Calculated properties

According to DFT-LDA, MoWO4 (P-6m2, hexagonal) has an E_form of -2.31 eV atom⁻¹.
At the DFT-LDA level, TaTiN2 (P-6m2, hexagonal) shows an E_form of -1.82 eV atom⁻¹.
According to GGA-PBEsol, RuV2TiO6 (R3, rhombohedral) ((0001)-plane biaxial strain: -0.5%) has an average volume per atom of 9.9 Å³/atom.
According to PBE+U, Zn4Ir2Gd5 (Pbam, orthorhombic) has an E_form of -0.48 eV atom⁻¹.
According to GGA-PBEsol, Na3AsS3 (R3c, rhombohedral) has a me* of 1.05 mₑ.
At the MACE-MPA-0 (machine-learned potential) level, a freestanding sheet of InBiSnTe4 shows an E_form of -0.28 eV atom⁻¹.
At the PBE+D3(BJ) level, Sn4S5Se3 (P3m1, trigonal) shows a mass per unit volume of 5.384 g/cm3, an average nearest-neighbor distance of 2.703 Å, a unit-cell edge length a of 3.698 Å, a lattice parameter c of 22.71 Å and a mean distance between the tin site and the 6 closest atoms of 2.709 Å.
At the AM05 level, CuZn7C2 (P4/mmm) (remark: doubtful: it includes the strain energy of another functional's geometry) shows an E_form of 0.64 eV atom⁻¹.
According to GGA-PBEsol, InSc2AlN4 (I4/mmm, tetragonal) has a mass per unit volume of 5.473 g/cm3, an average nearest-neighbor distance of 2.144 Å, a unit-cell edge length a of 4.436 Å, a lattice parameter c of 8.874 Å and a mean distance between the aluminum site and the 6 closest atoms of 2.152 Å.
According to DFT-LDA, Sn2NiCu2Ag3 (Amm2, orthorhombic) ((010)-plane biaxial strain: -2.25%) has a DOS within ~0.2 eV of EF of 0.399 states/eV per atom.
At the LAK level, AgIr (Cmmm, orthorhombic) (remark: doubtful: it includes the strain energy of another functional's geometry) shows an E_form of 0.46 eV atom⁻¹.
According to PET-MAD-S 1.6+D3(BJ) (machine-learned potential), Al2GaIn2Sb5 (Imm2, orthorhombic) (+1.5% shear, axes [010] and [100]) has a strain energy Es of 0.310 meV atom⁻¹ and a shear stress τ of 0.221 GPa.
At the GGA-PBEsol level, Ru3NbTa2 (P4/mmm, tetragonal) ((001)-plane biaxial strain: -3%) shows a DOS within ~0.2 eV of EF of 0.892 states/eV per atom.
According to PET-OMAD-S (machine-learned potential), InGa3Al3P7 (Cm) has an average volume per atom of 20.9 Å³/atom.
According to rVV10, B4N3P (C2/m, monoclinic) has a DOS within ~0.4 eV of EF of 0.086 states/eV per atom.
According to r2SCAN meta-GGA, Te (Pm-3m) has an average volume per atom of 32.4 Å³/atom. In the lab, Te (P3121) shows a volume of 33.94 Å³/atom (diffraction).
According to r2SCAN meta-GGA, RuNiSi2 (P21) (+1% uniaxial strain along [010]) has a unit-cell edge length a of 4.547 Å, a cell length b of 4.659 Å, a lattice parameter c of 4.553 Å, a mass per unit volume of 7.436 g/cm3, an average nearest-neighbor distance of 2.362 Å and a shortest Ni–neighbor distance in the first coordination shell of 2.344 Å.
At the GGA-PBE level, a freestanding sheet of GeSe shows an electron affinity χ of 3.65 eV.
According to PET-OMat-S (machine-learned potential), Ti3ZrN4 (R-3m, rhombohedral) ((0001)-plane biaxial strain: +3%) has an average volume per atom of 10.6 Å³/atom.
At the LAK level, HfTi2CN2 (I4/mmm, tetragonal) shows a DOS within ~0.2 eV of EF of 0.360 states/eV per atom.
According to GGA-PBE, AlB2-type TiB2 (P6/mmm, hexagonal) has a unit-cell edge length a of 3.032 Å, a lattice parameter c of 3.226 Å, a mass per unit volume of 4.492 g/cm3 and an average nearest-neighbor distance of 1.961 Å. As measured, it has a = 3.032, c = 3.222 Å (hexagonal) and a density of 4.52 g/cm³ (AlB2 type, X-ray density).
At the r²SCAN+SOC level, wurtzite MgTe ((10-10)-plane biaxial strain: -3%) shows a hole effective mass (harmonic mean over directions) of 0.450 mₑ.
According to GGA-PBE, rock-salt HfN (Fm-3m) has a mass per unit volume of 13.58 g/cm3, an average nearest-neighbor distance of 2.274 Å, a unit-cell edge length a of 4.549 Å and a mean distance between the nitrogen site and the 6 closest atoms of 2.274 Å. Experiment gives it a density of 14 g/cm³ and a = 4.518 Å (fcc).
At the GGA-PBE level, AlIn3Sb2Bi2 (Fmm2, orthorhombic) shows a unit-cell edge length a of 9.644 Å, a cell length b of 9.682 Å, a lattice parameter c of 10.16 Å, a mass per unit volume of 7.230 g/cm3, an average nearest-neighbor distance of 2.955 Å and a shortest Al–neighbor distance in the first coordination shell of 2.844 Å.
According to r2SCAN meta-GGA, Al3Ti3C5 (P6_3/mmc, hexagonal) ((0001)-plane biaxial strain: +2%) has a theoretical band-gap energy of 0.00 eV.
According to GGA-PBEsol, Pt4GeSi3 (Pm, monoclinic) ((010)-plane biaxial strain: +1%) has a longest Ge–X distance (X = first-shell neighbor) of 2.911 Å and an ε⊥ (normal to the (010) plane) of -1.217 %.
At the GGA-PBEsol level, stannite SnHgCu2Se4 shows an average volume per atom of 24.2 Å³/atom. In the lab, it shows a volume of 24.25 Å³/atom (diffraction).
At the MACE-MPA-0 (machine-learned potential) level, VNbO4 (Cmmm, orthorhombic) shows an average volume per atom of 11.6 Å³/atom.
At the GGA-PBE level, PbScY (I4/mmm, tetragonal) ((001)-plane biaxial strain: -0.75%) shows an ε⊥ (normal to the (001) plane) of 0.338 %.
At the GGA-PBE level, Zr2PbBaO6 (Cmmm, orthorhombic) shows a theoretical band-gap energy of 3.27 eV.
At the DFT-LDA level, NiPd (R-3m, rhombohedral) shows a DOS within ~0.2 eV of EF of 1.612 states/eV per atom, a ⟨vF⟩ of 2.900 10⁵ m/s, an electron spin polarization in an energy window around EF of -69.86 % and a highest spin moment of any atom of 0.758 μB.
At the MACE-MPA-0 (machine-learned potential) level, VTaC (P-3m1, trigonal) (remark: without LO-TO splitting) shows a highest phonon wavenumber at q = 0 (without LO–TO splitting) of 557 cm-1.